Relaxed structures from a DFT study of Ag on Ca's site in CaF2 (Fm-3m)

They can include metastable forms and reference structures, such as a clean host or a free molecule. Learned potentials proposed many of the starting structures, and made any amorphous part.

A periodic cell (AgCa19F40, charge -1), relaxed in HSE06:
60
Lattice="-2.7192 5.4383 8.1575 8.1575 5.4383 2.7192 -8.1575 5.4383 -2.7192" pbc="T T T"
F -6.708 6.882 -1.266
Ag 0 0.001 0.002
Ca -2.71 2.705 -0.007
Ca -5.444 5.44 -0.012
Ca -0.001 5.439 0
Ca -2.709 8.174 -0.007
F -4.083 4.075 1.341
F -1.364 4.096 1.338
F -4.082 6.804 1.342
F -1.364 6.783 1.339
F 1.339 4.096 1.366
F 4.04 4.086 1.372
F -6.799 6.792 1.401
F 1.339 6.782 1.366
F 4.041 6.792 1.371
F -4.118 9.524 1.358
F -1.451 9.435 1.45
F 1.45 9.435 1.453
Ca -0.007 2.704 2.711
Ca -2.719 5.439 2.693
Ca 2.693 5.439 2.721
Ca -5.437 8.158 2.72
Ca -0.006 8.174 2.711
Ca -2.706 10.877 2.713
F -1.369 4.086 4.04
F -4.076 6.793 4.04
F -1.37 6.793 4.04
F -9.423 9.435 3.99
F 1.342 4.075 4.084
F 1.342 6.803 4.084
F 4.039 6.793 4.077
F -6.757 9.523 4.082
F -4.059 9.513 4.075
F -1.348 9.524 4.118
F 1.358 9.524 4.119
F -4.059 12.241 4.075
F -1.347 12.231 4.119
F 6.705 6.882 4.169
Ca -0.011 5.439 5.446
Ca -2.71 8.143 5.448
Ca 2.72 8.159 5.439
Ca -5.411 10.876 5.438
Ca -2.71 13.613 5.447
Ca 0.002 10.877 5.464
F -4.167 6.881 6.706
F -1.265 6.882 6.708
F 1.402 6.793 6.801
F -6.759 9.524 6.788
F -4.056 9.534 6.793
F -1.353 9.536 6.821
F 1.365 9.514 6.817
F 4.082 9.524 6.758
F -6.758 12.231 6.787
F -4.055 12.22 6.793
F -1.353 12.221 6.82
F 1.365 12.241 6.817
Ca -0.008 8.142 8.166
Ca 2.727 10.877 8.17
Ca -0.007 13.613 8.166
F 3.99 9.434 9.424

A periodic cell (AgCa19F40, charge -2, net moment 1 μB), relaxed in HSE06:
60
Lattice="-2.7192 5.4383 8.1575 8.1575 5.4383 2.7192 -8.1575 5.4383 -2.7192" pbc="T T T"
F -6.581 7.009 -1.117
Ag -0.012 0.038 0.005
Ca -2.733 2.705 -0.017
Ca -5.448 5.435 -0.002
Ca -0.013 5.44 0
Ca -2.73 8.171 -0.018
F -4.104 4.066 1.324
F -1.386 4.121 1.308
F -4.101 6.803 1.32
F -1.388 6.763 1.306
F 1.295 4.121 1.372
F 3.984 4.092 1.382
F 1.295 6.763 1.375
F 3.978 6.781 1.386
F -4.181 9.526 1.354
F -6.816 6.778 1.457
F -1.588 9.327 1.562
F 1.549 9.327 1.575
Ca -0.03 2.705 2.719
Ca -2.732 5.435 2.661
Ca 2.648 5.436 2.718
Ca -5.452 8.152 2.718
Ca -0.03 8.171 2.717
Ca -2.731 10.873 2.722
F -9.317 9.329 3.878
F -1.395 4.092 3.998
F -4.088 6.778 3.982
F -1.401 6.781 3.989
F 1.311 4.066 4.09
F 1.306 6.803 4.089
F 3.967 6.778 4.072
F -6.723 9.527 4.083
F -4.057 9.504 4.067
F -4.052 12.241 4.068
F -1.35 9.53 4.16
F 1.341 9.526 4.168
F -1.345 12.219 4.169
F 6.54 7.01 4.309
Ca -0.015 5.434 5.435
Ca -2.716 8.143 5.438
Ca 2.706 8.152 5.438
Ca -5.394 10.875 5.438
Ca -2.715 13.61 5.44
Ca -0.013 10.874 5.496
F -4.317 7.005 6.559
F -1.132 7.006 6.57
F 4.072 9.527 6.708
F 1.443 6.779 6.803
F -6.73 9.53 6.774
F 1.358 9.505 6.833
F -4.041 9.558 6.784
F -1.359 9.559 6.849
F -6.721 12.219 6.771
F -4.039 12.201 6.782
F -1.358 12.202 6.85
F 1.356 12.242 6.837
Ca -0.012 8.143 8.173
Ca 2.703 10.873 8.159
Ca -0.016 13.609 8.174
F 3.864 9.328 9.302

A periodic cell (AgCa19F40, charge -3), relaxed in HSE06:
60
Lattice="-2.7192 5.4383 8.1575 8.1575 5.4383 2.7192 -8.1575 5.4383 -2.7192" pbc="T T T"
F -4.063 4.16 -1.317
F -6.677 6.87 -1.234
Ca -2.666 2.672 -0.111
Ca -5.46 5.418 0.001
Ca -2.718 8.158 0.007
Ca 0.051 5.45 0.054
F -4.076 3.994 1.309
F -1.319 4.135 1.333
F -4.08 6.743 1.323
F -1.366 6.797 1.334
F 1.333 4.067 1.44
F 3.975 4.089 1.432
F -6.773 6.758 1.433
F 1.315 6.75 1.442
F -4.133 9.436 1.4
F 3.914 6.731 1.501
F -1.459 9.418 1.488
F 1.478 9.372 1.515
Ca -2.687 5.361 2.649
Ca 0.016 2.667 2.739
Ca -0.018 8.163 2.731
Ca -2.693 10.854 2.728
Ca 2.663 5.384 2.802
Ca -5.423 8.098 2.841
F -4.004 6.66 3.923
F -1.373 6.721 3.974
F -9.391 9.418 4.019
F -4.003 9.529 4.034
F -1.331 4.032 4.052
F 1.348 4.024 4.149
F 1.313 6.787 4.132
F -6.764 9.522 4.085
F -3.988 12.203 4.132
F 3.958 6.685 4.155
F -1.339 9.466 4.173
F 1.37 9.497 4.171
F -1.286 12.163 4.229
F 6.475 7.104 4.46
Ca -0.017 5.414 5.466
Ca -2.799 8.073 5.466
Ca 2.759 8.112 5.487
Ca -5.347 10.783 5.481
Ca 0.007 10.814 5.515
Ca -2.682 13.591 5.48
F -5.191 7.876 5.673
F -0.954 7.126 6.488
F 4.152 9.469 6.685
F -4.016 12.138 6.838
F -6.728 12.224 6.799
F 1.294 12.161 6.794
F 1.532 6.722 6.855
F 1.429 9.474 6.862
F -3.92 9.579 6.873
F -1.284 9.606 6.923
F -1.336 12.246 6.896
Ag -3.254 5.967 7.615
Ca 0.033 8.134 8.205
Ca 2.742 10.962 8.218
Ca 0.053 13.616 8.213
F 3.763 9.154 9.2

A periodic cell (AgCa19F40, charge -4, net moment 1 μB), relaxed in HSE06:
60
Lattice="-2.7192 5.4383 8.1575 8.1575 5.4383 2.7192 -8.1575 5.4383 -2.7192" pbc="T T T"
F -4.069 4.082 -1.269
F -6.578 7.033 -1.021
Ca -2.628 2.581 -0.108
Ca -5.469 5.406 0.005
Ca -2.75 8.153 -0.008
Ca -0.012 5.454 0.101
F -4.138 3.988 1.343
F -1.426 4.084 1.309
F -4.116 6.751 1.318
F -1.42 6.758 1.336
F 3.911 3.997 1.42
F 1.272 6.8 1.436
F -4.164 9.441 1.399
F 1.207 4.16 1.544
F -6.807 6.709 1.535
F 3.877 6.688 1.484
F -1.5 9.348 1.506
F 1.432 9.394 1.531
Ca -2.758 5.325 2.644
Ca -2.704 10.858 2.68
Ca -0.003 2.685 2.826
Ca 2.651 5.348 2.797
Ca -0.04 8.158 2.798
Ca -5.482 8.081 2.865
F -4.077 6.611 3.91
F -1.48 6.712 3.92
F -9.332 9.241 3.909
F -1.374 4.069 4.028
F -4.018 9.496 4.016
F 1.353 6.708 4.075
F 3.993 6.72 4.138
F -6.765 9.495 4.147
F -1.402 9.584 4.116
F -4.003 12.153 4.117
F 1.321 4.011 4.229
F 1.357 9.497 4.155
F -1.303 12.191 4.253
F 6.615 6.998 4.406
Ca -2.707 8.134 5.421
Ca 2.664 8.091 5.491
Ca -5.369 10.725 5.506
Ca -2.714 13.557 5.472
Ca -0.116 5.539 5.553
Ca -0.012 10.74 5.579
F -5.131 7.837 5.728
F -0.281 7.87 5.742
F 4.133 9.395 6.702
F -6.711 12.155 6.796
F -4.055 12.15 6.833
F 1.554 6.657 6.895
F 1.486 9.515 6.917
F -3.906 9.591 6.855
F -1.392 12.171 6.912
F 1.252 12.158 6.859
F -1.334 9.621 7.057
Ag -2.734 6.12 7.474
Ca -0.034 8.021 8.084
Ca -0.005 13.604 8.229
Ca 2.772 10.967 8.282
F 3.825 9.215 9.282

A periodic cell (AgCa19F40, charge +3), relaxed in HSE06:
60
Lattice="-2.7192 5.4383 8.1575 8.1575 5.4383 2.7192 -8.1575 5.4383 -2.7192" pbc="T T T"
F -6.989 6.636 -1.8
F -4.274 4.064 -1.302
F -4.269 6.808 -1.298
Ag 0 0.001 -0.001
Ca -2.822 2.83 0.027
Ca 0.001 5.439 0.001
Ca -2.816 8.036 0.118
Ca -5.363 5.452 0.151
F -6.792 6.849 1.211
F 0.91 9.687 1.178
F 1.423 6.864 1.326
F -4.178 9.48 1.332
F -1.368 3.873 1.436
F 1.43 4.001 1.374
F -4.064 4.093 1.446
F -1.372 6.595 1.361
F -4.096 6.759 1.522
F -1.577 9.236 1.542
Ca 2.787 5.434 2.699
Ca -0.086 8.056 2.744
Ca -5.47 8.194 2.748
Ca -2.816 10.718 2.748
Ca -2.714 5.408 2.841
Ca 0.03 2.883 2.862
F 6.954 6.309 3.906
F 1.354 9.506 3.888
F -1.381 12.241 3.869
F -1.365 6.781 4.047
F 1.445 6.823 4.038
F 1.37 4.161 4.109
F 4.23 6.786 4.053
F -6.947 9.531 4.106
F -4.162 9.493 4.121
F -1.352 9.535 4.112
F -4.087 12.156 4.05
F -1.337 4.076 4.291
F -4.071 6.81 4.271
F -9.671 10.008 4.254
Ca -0.003 10.909 5.317
Ca -2.748 13.434 5.298
Ca 0.099 5.599 5.411
Ca 2.753 8.123 5.411
Ca -2.631 8.26 5.415
Ca -5.504 10.882 5.46
F -1.139 7.081 6.616
F 1.38 9.558 6.637
F 1.347 12.223 6.713
F -1.35 12.444 6.723
F 1.461 6.837 6.827
F -4.14 9.452 6.833
F -1.345 9.723 6.798
F -4.148 12.315 6.785
F 4.075 9.468 6.947
F -3.628 6.631 6.982
Ca 0.099 8.281 8.04
Ca 2.646 10.864 8.008
Ca 0.105 13.486 8.132
F 1.551 9.508 9.456
F 1.556 12.252 9.461
F 4.272 9.68 9.958

A periodic cell (AgCa19F40, charge -5, net moment 2 μB), relaxed in HSE06:
60
Lattice="-2.7192 5.4383 8.1575 8.1575 5.4383 2.7192 -8.1575 5.4383 -2.7192" pbc="T T T"
F -6.479 6.967 -1.209
Ca -2.635 2.629 -0.024
Ca -5.392 5.437 -0.023
Ca -2.631 8.242 0
F -1.311 4.171 1.171
F -1.264 6.72 1.246
F -4.285 9.474 1.224
F -4.074 4.038 1.251
F 3.879 4.2 1.342
F -4.031 6.75 1.262
F -6.712 6.79 1.423
F 1.316 6.802 1.413
F 1.262 4.077 1.472
F 3.898 6.801 1.49
F 1.66 9.355 1.51
F -2.217 8.722 2.229
Ca -0.087 2.558 2.61
Ca -2.61 5.412 2.585
Ca -0.068 8.295 2.648
Ca 2.577 5.427 2.747
Ca -5.328 8.146 2.726
Ca -2.647 10.894 2.692
Ag 7.385 5.49 2.794
F -3.957 6.717 3.866
F -9.247 9.386 3.931
F -1.286 4.096 3.997
F -1.315 6.735 3.996
F -4.014 9.552 4.033
F 3.865 6.636 4.115
F 1.288 6.866 4.106
F -6.651 9.531 4.101
F 1.434 9.537 4.132
F -3.986 12.214 4.116
F 1.308 4.043 4.155
F -1.242 12.199 4.306
F -1.246 9.488 4.379
F 5.885 7.656 4.951
Ca 0.025 5.442 5.428
Ca -2.734 8.031 5.44
Ca 2.854 8.152 5.457
Ca -5.258 10.871 5.47
Ca 0.106 10.871 5.511
Ca -2.7 13.683 5.471
F -4.921 7.641 5.91
F -1.058 7.003 6.61
F 4.228 9.572 6.601
F -3.777 9.62 6.73
F 1.525 6.754 6.796
F 1.499 9.506 6.77
F -6.622 9.591 6.794
F -3.853 12.148 6.809
F -6.622 12.217 6.779
F 1.443 12.219 6.809
F -1.197 12.245 6.904
F -1.112 9.603 6.993
Ca 0.134 8.129 8.168
Ca -2.576 10.885 8.156
Ca 2.791 10.885 8.232
Ca 0.117 13.63 8.179
F 3.306 8.747 8.703

A periodic cell (AgCa19F40, charge +1), relaxed in HSE06 with forces of up to 0.17 eV/Å left:
60
Lattice="-2.7192 5.4383 8.1575 8.1575 5.4383 2.7192 -8.1575 5.4383 -2.7192" pbc="T T T"
F -6.91 6.495 -1.643
F -4.201 6.797 -1.342
Ca -2.723 2.737 -0.056
Ca -5.422 5.349 0.031
Ca 0.001 5.44 0
Ca -2.781 8.098 0.077
F -6.799 6.806 1.243
F -1.382 6.661 1.338
F 1.355 6.68 1.344
F -1.35 3.918 1.41
F 1.414 3.923 1.382
F -4.055 4.058 1.391
F -4.107 6.754 1.377
F 4.046 6.801 1.359
F -4.143 9.486 1.357
F -1.464 9.316 1.496
F 1.44 9.344 1.501
Ca -2.722 5.423 2.748
Ca 2.754 5.419 2.712
Ag 8.154 5.438 2.72
Ca 0.002 8.107 2.742
Ca -5.47 8.158 2.723
Ca -2.757 10.768 2.726
Ca 0.019 2.78 2.791
F 6.89 6.477 3.792
F -1.377 12.244 3.936
F -4.078 6.799 4.026
F -1.357 6.778 4.038
F 1.342 4.107 4.085
F 1.432 6.8 4.077
F 4.194 6.785 4.08
F -6.911 9.53 4.079
F -4.15 9.517 4.082
F -1.359 9.538 4.122
F 1.361 9.517 4.133
F -4.059 12.21 4.073
F -1.34 4.073 4.224
F -9.605 9.842 4.369
Ca 0.042 5.548 5.434
Ca -2.72 8.213 5.415
Ca 2.752 8.159 5.436
Ca -5.47 10.897 5.446
Ca 0.004 10.893 5.41
Ca -2.736 13.536 5.369
F -4.157 6.974 6.656
F -1.254 7 6.663
F -1.366 12.399 6.749
F 1.426 6.83 6.802
F -6.763 9.516 6.8
F -4.072 9.636 6.816
F 1.39 9.563 6.781
F -1.335 9.655 6.822
F 1.338 12.258 6.768
F -4.132 12.393 6.777
F 4.082 9.511 6.916
Ca 0.065 8.219 8.082
Ca 2.704 10.967 8.128
Ca 0.005 13.579 8.216
F 1.484 9.519 9.501
F 4.193 9.82 9.799

A periodic cell (AgCa19F40, charge +3), relaxed in DD-RSH-CAM:
60
Lattice="-2.7192 5.4383 8.1575 8.1575 5.4383 2.7192 -8.1575 5.4383 -2.7192" pbc="T T T"
F -4.292 4.061 -1.289
F -4.263 6.801 -1.288
Ca -2.845 2.849 0.031
Ca 0.001 5.439 0.001
Ag 0 10.876 0.002
Ca -2.824 8.027 0.119
Ca -5.35 5.46 0.174
F 1.135 1.179 0.834
F -6.791 6.859 1.209
F 0.814 9.703 1.153
F 1.432 6.867 1.322
F -4.192 9.482 1.325
F -1.38 3.847 1.445
F 1.424 4.005 1.384
F -1.37 6.572 1.357
F -4.071 4.097 1.459
F -4.096 6.761 1.526
F -1.633 9.171 1.593
Ca 2.782 5.436 2.703
Ca -5.462 8.201 2.746
Ca -2.818 10.706 2.742
Ca -2.714 5.415 2.848
Ca -0.091 8.055 2.752
Ca 0.028 2.91 2.889
F 6.963 6.203 3.877
F 1.355 9.518 3.886
F -1.373 12.239 3.865
F -1.364 6.776 4.037
F 1.437 6.826 4.041
F 4.22 6.79 4.043
F -4.084 12.143 4.034
F 1.367 4.173 4.124
F -6.937 9.527 4.116
F -4.154 9.49 4.118
F -1.354 9.54 4.122
F -1.344 4.078 4.294
F -4.072 6.799 4.272
F -9.68 10.116 4.283
Ca -0.003 10.901 5.311
Ca -2.744 13.406 5.269
Ca 0.101 5.61 5.417
Ca 2.745 8.116 5.412
Ca -2.627 8.261 5.407
Ca -5.499 10.881 5.456
F -1.085 7.145 6.568
F 1.379 9.556 6.633
F 1.354 12.22 6.7
F -1.337 12.469 6.714
F 1.474 6.833 6.833
F -4.149 9.45 6.837
F -1.348 9.745 6.802
F -4.14 12.312 6.775
F -3.53 6.614 7.007
F 4.074 9.457 6.95
F -3.853 15.136 7.322
Ca 0.108 8.29 8.039
Ca 2.633 10.857 7.985
Ca 0.127 13.469 8.128
F 1.546 9.516 9.447
F 1.575 12.256 9.448

A periodic cell (AgCa19F40, charge +2, net moment 3 μB), relaxed in DD-RSH-CAM:
60
Lattice="-2.7192 5.4383 8.1575 8.1575 5.4383 2.7192 -8.1575 5.4383 -2.7192" pbc="T T T"
F -6.943 6.661 -1.502
F -4.161 4.071 -1.333
F -4.161 6.807 -1.333
Ag 0.001 0.001 0.001
Ca -2.758 2.77 0.016
Ca 0.001 5.439 0.001
Ca -2.758 8.108 0.015
Ca -5.41 5.439 0.057
F -1.215 9.655 1.214
F 1.216 9.655 1.216
F -6.796 6.812 1.288
F -1.353 4.045 1.397
F 1.397 4.044 1.354
F -4.069 4.092 1.401
F -4.069 6.787 1.401
F -1.353 6.834 1.397
F 1.398 6.833 1.354
F -4.005 9.505 1.361
Ca 2.777 5.439 2.716
Ca -5.437 8.158 2.721
Ca -2.774 10.878 2.748
Ca 0.016 2.77 2.759
Ca -2.714 5.439 2.777
Ca 0.016 8.109 2.759
F 6.942 6.661 3.934
F -1.385 9.509 3.996
F 1.361 9.505 4.007
F -1.385 12.246 3.996
F 1.402 4.091 4.071
F 1.401 6.787 4.071
F 4.152 6.812 4.08
F -6.869 9.505 4.079
F -4.118 9.529 4.088
F -4.119 12.226 4.088
F -1.332 4.071 4.162
F -4.078 6.812 4.152
F -1.332 6.807 4.162
F -9.659 9.655 4.224
Ca 0.057 5.439 5.412
Ca -2.733 8.207 5.401
Ca 2.72 8.158 5.438
Ca -5.494 10.877 5.443
Ca -0.003 10.877 5.382
Ca -2.733 13.547 5.4
F 1.289 6.812 6.798
F -4.115 9.483 6.805
F -1.364 9.483 6.762
F 1.351 9.529 6.758
F 1.352 12.225 6.757
F -4.115 12.272 6.804
F -1.364 12.272 6.762
F -3.933 6.662 6.943
F -1.501 6.663 6.944
F 4.079 9.504 6.87
Ca 0.04 8.208 8.144
Ca 2.692 10.877 8.102
Ca 0.041 13.547 8.143
F 1.444 9.51 9.492
F 1.444 12.246 9.492
F 4.224 9.654 9.661

A periodic cell (AgCa19F40, charge +1, net moment 2 μB), relaxed in DD-RSH-CAM:
60
Lattice="-2.7192 5.4383 8.1575 8.1575 5.4383 2.7192 -8.1575 5.4383 -2.7192" pbc="T T T"
F -6.924 6.697 -1.64
F -4.191 4.065 -1.333
F -4.17 6.795 -1.331
Ca -2.747 2.724 0.014
Ca -5.444 5.435 0.028
Ca -0.013 5.439 0
Ca -2.773 8.114 0.066
F 1.071 9.613 1.244
F -1.374 6.669 1.344
F -6.808 6.809 1.266
F 1.389 6.831 1.345
F -1.372 3.947 1.387
F 1.374 4.042 1.368
F -4.077 4.073 1.382
F -4.112 6.769 1.412
F -4.171 9.504 1.352
F -1.55 9.314 1.525
Ca -0.005 2.744 2.748
Ca 2.726 5.429 2.715
Ag 8.142 5.435 2.722
Ca -0.064 8.123 2.728
Ca -5.469 8.17 2.73
Ca -2.763 10.804 2.738
Ca -2.737 5.42 2.757
F 6.886 6.499 3.976
F -1.385 6.786 4.022
F 1.359 9.513 4.006
F -1.375 12.246 4.016
F -1.37 4.069 4.143
F 1.325 4.089 4.075
F 1.38 6.804 4.063
F 4.129 6.795 4.07
F -6.876 9.52 4.087
F -4.126 9.513 4.094
F -1.361 9.529 4.134
F -4.07 12.227 4.082
F -4.105 6.804 4.153
F -9.633 9.822 4.183
Ca 0.018 5.513 5.418
Ca 2.724 8.146 5.428
Ca -2.682 8.194 5.428
Ca -5.471 10.885 5.442
Ca -0.01 10.896 5.401
Ca -2.742 13.572 5.41
F -1.193 7.006 6.629
F 1.366 9.546 6.746
F 1.426 6.811 6.806
F -4.134 9.482 6.814
F -1.372 9.649 6.813
F 1.331 12.242 6.774
F -4.121 12.271 6.79
F -1.374 12.373 6.772
F -3.812 6.7 6.915
F 4.062 9.507 6.89
Ca 0.028 8.204 8.091
Ca 2.699 10.88 8.13
Ca 0.002 13.591 8.146
F 1.423 9.522 9.489
F 1.448 12.251 9.49
F 4.177 9.616 9.793

A periodic cell (AgCa19F40, net moment 1 μB), relaxed in DD-RSH-CAM:
60
Lattice="-2.7192 5.4383 8.1575 8.1575 5.4383 2.7192 -8.1575 5.4383 -2.7192" pbc="T T T"
F -6.847 6.649 -1.495
F -4.109 6.799 -1.355
Ag 0.001 0.001 0.001
Ca -2.712 2.712 -0.027
Ca -5.435 5.399 -0.003
Ca 0.001 5.439 0.001
Ca -2.73 8.156 0.033
F -1.368 6.726 1.345
F -6.797 6.795 1.305
F -1.355 4.001 1.378
F 1.371 4.001 1.365
F -4.07 4.069 1.37
F 1.349 6.731 1.356
F -4.087 6.788 1.353
F 4.046 6.799 1.366
F -4.116 9.514 1.36
F -1.429 9.396 1.465
F 1.425 9.4 1.463
Ca 0.002 2.693 2.707
Ca -2.721 5.43 2.723
Ca 2.718 5.422 2.719
Ca 0.001 8.137 2.73
Ca -5.454 8.157 2.712
Ca -2.717 10.846 2.716
F 6.849 6.651 3.946
F -4.08 6.801 4.036
F -1.361 6.789 4.042
F -1.359 12.245 4.033
F -1.358 4.071 4.126
F 1.337 4.072 4.07
F 1.38 6.793 4.087
F 4.112 6.795 4.084
F -6.83 9.522 4.075
F -4.098 9.524 4.072
F -1.356 9.528 4.117
F 1.363 9.516 4.123
F -4.054 12.244 4.089
F -9.566 9.666 4.213
Ca 0 5.471 5.443
Ca -2.719 8.179 5.429
Ca 2.737 8.16 5.447
Ca -5.436 10.895 5.44
Ca 0.004 10.887 5.436
Ca -2.72 13.623 5.451
F -4.142 6.916 6.695
F -1.288 6.92 6.694
F 1.399 6.803 6.799
F -6.763 9.518 6.793
F 1.37 9.528 6.805
F -4.066 9.586 6.803
F -1.349 9.591 6.814
F 1.352 12.247 6.789
F -4.089 12.315 6.794
F -1.362 12.316 6.781
F 4.08 9.522 6.854
Ca 0.012 8.16 8.126
Ca 2.718 10.918 8.162
Ca -0.005 13.605 8.186
F 1.392 9.517 9.514
F 4.13 9.667 9.654

A periodic cell (AgCa19F40, charge -1), relaxed in DD-RSH-CAM:
60
Lattice="-2.7192 5.4383 8.1575 8.1575 5.4383 2.7192 -8.1575 5.4383 -2.7192" pbc="T T T"
F -6.697 6.892 -1.255
Ag 0.001 0.001 0.001
Ca -2.712 2.706 -0.007
Ca -5.442 5.438 -0.011
Ca 0.003 5.439 0.001
Ca -2.711 8.172 -0.007
F -4.082 4.076 1.343
F -1.366 4.101 1.337
F -4.082 6.802 1.343
F -1.366 6.777 1.337
F 1.338 4.1 1.368
F 4.038 4.085 1.373
F -6.797 6.793 1.403
F 1.338 6.778 1.368
F 4.038 6.794 1.372
F -4.121 9.523 1.36
F -1.463 9.424 1.46
F 1.46 9.424 1.464
Ca -0.007 2.708 2.713
Ca -2.719 5.439 2.697
Ca 2.696 5.439 2.72
Ca -5.438 8.158 2.72
Ca -0.007 8.171 2.713
Ca -2.707 10.878 2.716
F -1.371 4.085 4.037
F -4.078 6.793 4.036
F -1.371 6.793 4.037
F -9.412 9.425 3.98
F 1.344 4.076 4.085
F 1.343 6.802 4.084
F 4.036 6.793 4.079
F -6.754 9.524 4.08
F -4.061 9.514 4.075
F -1.347 9.524 4.122
F 1.359 9.523 4.123
F -4.06 12.241 4.075
F -1.346 12.232 4.121
F 6.695 6.893 4.179
Ca -0.011 5.439 5.442
Ca -2.71 8.144 5.446
Ca 2.72 8.158 5.439
Ca -5.413 10.878 5.438
Ca -2.71 13.609 5.446
Ca 0.002 10.878 5.465
F -4.177 6.892 6.695
F -1.254 6.893 6.699
F 1.403 6.793 6.799
F -6.754 9.523 6.786
F -4.056 9.539 6.792
F -1.353 9.538 6.82
F 1.366 9.514 6.815
F 4.08 9.523 6.755
F -6.755 12.231 6.787
F -4.056 12.215 6.793
F -1.352 12.216 6.82
F 1.366 12.241 6.815
Ca -0.006 8.147 8.166
Ca 2.723 10.878 8.17
Ca -0.007 13.608 8.166
F 3.98 9.424 9.413

A periodic cell (AgCa19F40, charge -2, net moment 1 μB), relaxed in DD-RSH-CAM:
60
Lattice="-2.7192 5.4383 8.1575 8.1575 5.4383 2.7192 -8.1575 5.4383 -2.7192" pbc="T T T"
F -6.555 7.035 -1.09
Ag -0.013 0.03 0.003
Ca -2.737 2.715 -0.018
Ca -5.444 5.435 0.005
Ca -0.013 5.44 0
Ca -2.735 8.161 -0.019
F -4.105 4.07 1.324
F -1.388 4.129 1.304
F -4.103 6.8 1.321
F -1.389 6.756 1.302
F 1.291 4.128 1.374
F 3.98 4.094 1.385
F 1.29 6.756 1.376
F 3.972 6.779 1.389
F -4.19 9.526 1.352
F -6.818 6.778 1.467
F -1.616 9.299 1.587
F 1.574 9.3 1.602
Ca -0.031 2.715 2.724
Ca -2.729 5.436 2.658
Ca 2.644 5.436 2.716
Ca -5.452 8.153 2.719
Ca -0.032 8.161 2.722
Ca -2.738 10.874 2.727
F -9.29 9.302 3.852
F -1.398 4.094 3.994
F -4.086 6.778 3.972
F -1.404 6.779 3.984
F 1.312 4.069 4.091
F 1.306 6.8 4.09
F 3.957 6.778 4.07
F -6.714 9.527 4.085
F -4.058 9.508 4.065
F -4.053 12.239 4.067
F -1.347 9.533 4.164
F 1.339 9.526 4.177
F -1.342 12.217 4.174
F 6.513 7.036 4.335
Ca -0.008 5.435 5.431
Ca -2.715 8.153 5.433
Ca 2.706 8.153 5.438
Ca -5.39 10.875 5.441
Ca -2.714 13.599 5.435
Ca -0.016 10.875 5.5
F -4.344 7.032 6.53
F -1.105 7.033 6.544
F 4.073 9.527 6.699
F 1.453 6.779 6.805
F -6.726 9.532 6.771
F 1.36 9.508 6.833
F -4.037 9.566 6.782
F -6.715 12.217 6.768
F -4.034 12.194 6.78
F 1.358 12.239 6.837
F -1.357 9.566 6.853
F -1.356 12.195 6.855
Ca -0.007 8.153 8.174
Ca 2.698 10.874 8.152
Ca -0.01 13.599 8.176
F 3.839 9.301 9.275

A periodic cell (AgCa19F40, charge -3), relaxed in DD-RSH-CAM:
60
Lattice="-2.7192 5.4383 8.1575 8.1575 5.4383 2.7192 -8.1575 5.4383 -2.7192" pbc="T T T"
F -4.054 4.162 -1.322
F -6.638 6.908 -1.191
Ca -2.676 2.691 -0.111
Ca -5.453 5.415 0.003
Ca 0.045 5.447 0.05
Ca -2.722 8.153 -0.001
F -4.08 4 1.303
F -1.33 4.147 1.328
F -4.081 6.742 1.311
F -1.372 6.787 1.324
F 1.32 4.08 1.449
F 3.957 4.086 1.433
F 1.302 6.743 1.445
F -6.774 6.76 1.445
F -4.152 9.434 1.395
F 3.91 6.736 1.501
F 1.503 9.347 1.54
F -1.502 9.38 1.53
Ca 0.006 2.677 2.74
Ca -2.689 5.366 2.65
Ca -0.021 8.154 2.735
Ca -2.707 10.861 2.729
Ca 2.662 5.391 2.794
Ca -5.423 8.1 2.844
F -4.007 6.666 3.91
F -1.331 4.037 4.043
F -1.373 6.722 3.962
F -9.347 9.38 3.979
F -4.003 9.53 4.034
F 1.34 4.031 4.147
F 1.31 6.783 4.13
F -6.747 9.522 4.085
F -3.983 12.199 4.13
F 3.941 6.683 4.159
F -1.338 9.473 4.184
F 1.367 9.499 4.178
F -1.286 12.167 4.241
F 6.45 7.125 4.482
Ca -0.011 5.423 5.463
Ca -2.797 8.089 5.45
Ca 2.758 8.113 5.487
Ca -5.346 10.786 5.482
Ca 0.004 10.82 5.521
Ca -2.69 13.587 5.474
F -5.176 7.855 5.687
F -0.932 7.15 6.462
F 4.155 9.466 6.665
F -4.01 12.131 6.833
F -6.721 12.226 6.793
F 1.298 12.163 6.797
F 1.545 6.723 6.851
F 1.43 9.479 6.862
F -3.918 9.579 6.864
F -1.274 9.62 6.935
F -1.336 12.243 6.905
Ag -3.208 5.917 7.661
Ca 0.034 8.144 8.198
Ca 2.732 10.959 8.202
Ca 0.063 13.61 8.212
F 3.732 9.133 9.17

A periodic cell (AgCa19F40, charge -4, net moment 1 μB), relaxed in DD-RSH-CAM:
60
Lattice="-2.7192 5.4383 8.1575 8.1575 5.4383 2.7192 -8.1575 5.4383 -2.7192" pbc="T T T"
F -4.054 4.088 -1.277
F -6.537 7.073 -0.988
Ca -2.645 2.602 -0.104
Ca -5.463 5.41 0.006
Ca -2.751 8.152 -0.012
Ca -0.01 5.449 0.095
F -4.143 3.993 1.326
F -1.441 4.1 1.289
F -4.111 6.754 1.309
F -1.424 6.752 1.327
F 3.891 4 1.42
F 1.262 6.798 1.44
F -4.175 9.444 1.396
F -6.801 6.709 1.545
F 3.868 6.701 1.481
F -1.521 9.32 1.54
F 1.187 4.174 1.556
F 1.455 9.367 1.559
Ca -2.758 5.335 2.643
Ca -2.714 10.854 2.685
Ca -0.003 2.693 2.827
Ca 2.643 5.356 2.794
Ca -0.042 8.151 2.812
Ca -5.479 8.084 2.864
F -4.09 6.609 3.901
F -1.485 6.724 3.92
F -9.285 9.206 3.859
F -1.371 4.08 4.006
F -4.014 9.489 4.018
F 1.339 6.709 4.077
F 3.971 6.718 4.141
F -6.743 9.496 4.15
F -1.401 9.59 4.136
F -3.995 12.147 4.115
F 1.316 4.016 4.232
F 1.352 9.5 4.168
F -1.293 12.197 4.263
F 6.565 7.043 4.448
Ca -2.704 8.146 5.415
Ca -0.097 5.533 5.539
Ca 2.663 8.094 5.486
Ca -5.361 10.732 5.503
Ca -2.715 13.555 5.457
Ca -0.015 10.751 5.579
F -5.113 7.813 5.748
F -0.289 7.847 5.755
F 4.14 9.386 6.673
F -3.902 9.59 6.84
F -4.042 12.144 6.829
F -6.697 12.157 6.793
F 1.566 6.661 6.887
F 1.484 9.517 6.915
F -1.388 12.167 6.918
F 1.257 12.162 6.865
F -1.321 9.617 7.059
Ag -2.739 6.059 7.537
Ca -0.01 8.033 8.083
Ca 0.004 13.599 8.224
Ca 2.754 10.968 8.267
F 3.78 9.18 9.227
